Computed values

1. orthorhombic CsSnF₃ (Pnma, orthorhombic): HSE06 hybrid DFT calculated lowest direct bandgap 4.74 eV, calculated SOC-corrected band gap 4.70 eV, calculated smallest direct gap including spin–orbit coupling (SOC) 4.72 eV
2. cubic RbK₂IrH₆ (Fm3̄m, cubic): r2SCAN meta-GGA calculated lowest direct bandgap 3.78 eV, calculated SOC-corrected band gap 3.46 eV
3. rhombohedral CsHoS₂ (R3̄m, rhombohedral): HSE06 hybrid DFT (remark: 4f levels left out) calculated lowest direct bandgap 3.65 eV
4. K3Cr2VTe6 (C2/m): HSE06 hybrid DFT calculated lowest direct bandgap 0.64 eV
5. cubic ZnO₂ (Pa3̄, cubic): GW (G0W0@r2SCAN) calculated lowest direct bandgap 5.28 eV, quasi-particle pole strength at the valence band top 0.78, renormalisation factor Z at the conduction-band minimum 0.81, calculated SOC-corrected band gap 5.11 eV, calculated smallest direct gap including spin–orbit coupling (SOC) 5.28 eV [experiment: ZnO2 (Pa-3): band gap 4.6 eV (nanostructure, optical absorption)]
6. orthorhombic CaBi₂S₄ (Pnma, orthorhombic): HSE06 hybrid DFT calculated lowest direct bandgap 2.16 eV, calculated SOC-corrected band gap 1.43 eV, calculated smallest direct gap including spin–orbit coupling (SOC) 1.47 eV
7. orthorhombic Th₂H₂Se₃ (Immm, orthorhombic): HSE06 hybrid DFT calculated lowest direct bandgap 1.87 eV, calculated SOC-corrected band gap 1.48 eV, calculated smallest direct gap including spin–orbit coupling (SOC) 1.84 eV
8. triclinic C₉H₁₄N₂O₂S (P1̄, triclinic): HSE06 hybrid DFT calculated lowest direct bandgap 3.67 eV, calculated SOC-corrected band gap 3.59 eV
9. orthorhombic NaTiF₄ (Pbcn, orthorhombic): r2SCAN+U calculated lowest direct bandgap 2.35 eV
10. tetragonal RbKMg₂H₆ (P4/mmm, tetragonal): HSE06 hybrid DFT calculated lowest direct bandgap 4.82 eV, calculated SOC-corrected band gap 3.39 eV
11. tetragonal LiGaSnSe₄ (I4̄, tetragonal): HSE06 hybrid DFT calculated lowest direct bandgap 2.63 eV, calculated SOC-corrected band gap 2.49 eV, calculated smallest direct gap including spin–orbit coupling (SOC) 2.49 eV
12. tetragonal MnHfTaO₆ (P4₂nm, tetragonal): HSE06 hybrid DFT calculated lowest direct bandgap 2.79 eV, calculated SOC-corrected band gap 2.75 eV
13. C18H32Cl2CoN12O4 (P-1): r2SCAN+rVV10 calculated lowest direct bandgap 1.75 eV
14. tetragonal LiAlBr₄ (I4̄, tetragonal): HSE06 hybrid DFT calculated lowest direct bandgap 5.86 eV, calculated SOC-corrected band gap 5.67 eV
15. TlInF4 (C2/c): HSE06 hybrid DFT calculated lowest direct bandgap 4.00 eV, calculated SOC-corrected band gap 3.95 eV, calculated smallest direct gap including spin–orbit coupling (SOC) 3.95 eV
16. monoclinic RbLiNd₂Mo₄O₁₆ (C2/c, monoclinic): HSE06 hybrid DFT (remark: 4f levels left out) calculated lowest direct bandgap 4.83 eV
17. tetragonal Ba₅Hf₄S₁₃ (I4/mmm, tetragonal): HSE06 hybrid DFT calculated lowest direct bandgap 1.77 eV, calculated SOC-corrected band gap 1.38 eV, calculated smallest direct gap including spin–orbit coupling (SOC) 1.67 eV
18. rhombohedral HgTiO₃ (R3̄c, rhombohedral): HSE06 hybrid DFT calculated lowest direct bandgap 2.79 eV, calculated SOC-corrected band gap 2.73 eV, calculated smallest direct gap including spin–orbit coupling (SOC) 2.73 eV
19. tetragonal RbInSnCl₄ (I4mm, tetragonal): HSE06 hybrid DFT calculated lowest direct bandgap 2.06 eV, calculated SOC-corrected band gap 1.84 eV, calculated smallest direct gap including spin–orbit coupling (SOC) 1.84 eV
20. orthorhombic Sr₂MgSnS₅ (Cmc2₁, orthorhombic): HSE06 hybrid DFT calculated lowest direct bandgap 1.58 eV, calculated SOC-corrected band gap 1.57 eV, calculated smallest direct gap including spin–orbit coupling (SOC) 1.57 eV
21. K2PbNb2O7 (I4/mmm): HSE06 hybrid DFT calculated lowest direct bandgap 3.61 eV, calculated SOC-corrected band gap 2.65 eV, calculated smallest direct gap including spin–orbit coupling (SOC) 3.60 eV
22. monoclinic Sr₃La₂N₄ (C2/m, monoclinic): HSE06 hybrid DFT calculated lowest direct bandgap 0.45 eV, calculated SOC-corrected band gap 0.21 eV, calculated smallest direct gap including spin–orbit coupling (SOC) 0.47 eV
23. monoclinic TlPuTeO₆ (C2/m, monoclinic): HSE06 hybrid DFT calculated lowest direct bandgap 2.29 eV
24. TlSe-type InGaSe2 (I4/mcm): GW (G0W0@HSE06) calculated lowest direct bandgap 0.60 eV, quasi-particle pole strength at the valence band top 0.78, renormalisation factor Z at the conduction-band minimum 0.80
25. trigonal AgRhTeO₆ (P3̄1c, trigonal): HSE06 hybrid DFT calculated lowest direct bandgap 0.54 eV
26. FrBiO2 (C2/c): HSE06 hybrid DFT calculated lowest direct bandgap 3.46 eV, calculated SOC-corrected band gap 3.38 eV, calculated smallest direct gap including spin–orbit coupling (SOC) 3.39 eV
27. rhombohedral TlBi₂InO₆ (R3, rhombohedral): HSE06 hybrid DFT calculated lowest direct bandgap 3.42 eV, calculated SOC-corrected band gap 3.19 eV, calculated smallest direct gap including spin–orbit coupling (SOC) 3.30 eV
28. rhombohedral Na₂MgMn₂O₆ (R3̄, rhombohedral): r2SCAN+U calculated lowest direct bandgap 2.80 eV
29. triclinic K₂MnSnCl₆ (P1̄, triclinic): HSE06 hybrid DFT calculated lowest direct bandgap 3.82 eV, calculated SOC-corrected band gap 3.67 eV
30. orthorhombic Cs₂KNaS₂ (Ibam, orthorhombic): HSE06 hybrid DFT calculated lowest direct bandgap 3.55 eV, calculated SOC-corrected band gap 3.50 eV
31. tetragonal MgInRhO₄ (P4₁22, tetragonal): HSE06 hybrid DFT calculated lowest direct bandgap 3.42 eV, calculated SOC-corrected band gap 3.28 eV
32. tetragonal NaZnPSe₄ (I4̄, tetragonal): r2SCAN+rVV10 calculated lowest direct bandgap 2.43 eV